* monoclinic KAsSe2 (space group Cc): vdW-DF2 E_f -0.68 eV/atom
* marcasite-type RuP2 (space group Pnnm): r2SCAN+D4 E_f -0.72 eV/atom
* spinel Cr2ZnS4 (space group Fd-3m): r2SCAN0 E_f -1.21 eV/atom
* Ti4AlN3 MAX phase: OFR2 E_f -1.64 eV/atom
* cubic WNa2O4 (space group Fd-3m): vdW-DF3-opt2 E_f -2.30 eV/atom [experiment: formation enthalpy -1542 kJ/mol (298 K, Kubaschewski's thermochemical tables)]
* C40 NbSi2 (space group P6222): PBE+D3 E_f -0.68 eV/atom [experiment: formation enthalpy -138.2 kJ/mol]
* tetragonal KN3 (space group I4/mcm): r2SCAN+D3 E_f -0.24 eV/atom [experiment: formation enthalpy -1.4 kJ/mol (298 K)]
* orthorhombic Ga2Ru (space group Fddd): r2SCAN0 E_f -0.63 eV/atom [experiment: formation enthalpy -123 kJ/mol, or -0.4249 eV/atom (powder, high-temperature direct synthesis calorimetry)]